How well do first-principles methods describe CeNi3 (P63/mmc)?

Volume: calculated: r²SCAN 14.15 Å³/atom | experiment: 14.67 Å³/atom (diffraction); 14.80 Å³/atom (diffraction)